{"compound": "Ba2LaFe3O9", "space_group": "P-3m1", "method": "SCAN", "density of states N(E) averaged over approximately EF ± 0.4 eV [states/eV per atom]": 0.223, "spin polarization near EF [%]": -12.61, "largest local spin magnetic moment μ_spin [μ_B]": 3.429}
{"compound": "NaCl-type HoSb", "system": "in the HoBi lattice", "method": "PBE", "density of states N(E) averaged over approximately EF ± 0.2 eV [states/eV per atom]": 8.905, "mean Fermi speed [10⁵ m/s]": 0.326, "spin polarization near EF [%]": -96.38, "largest local spin magnetic moment μ_spin [μ_B]": 3.643, "lab value": "unstrained HoSb (Fm-3m): ordered moment 9.3 μB (for Ho)"}
{"compound": "GeSi3", "space_group": "P2_1/m", "system": "at p = 1.5 GPa", "method": "GFN1-xTB (tight binding)", "remark": "without LO-TO splitting", "highest optical phonon frequency at Γ [cm^-1]": 459, "lab value": "Si0.75Ge0.25 (diamond-type random alloy, Fd-3m): highest zone-centre phonon 502 cm⁻¹ (film, 300 K, Raman scattering)"}
{"compound": "SnCuPF", "space_group": "P4/mmm", "system": "+3% shear deformation between [001] and [100]", "method": "PBE", "mean nearest-neighbour distance [Å]": 2.264, "minimum first-shell coordination distance d_min of Sn [Å]": 2.264, "maximum distance from Sn to its first-shell neighbors [Å]": 2.264}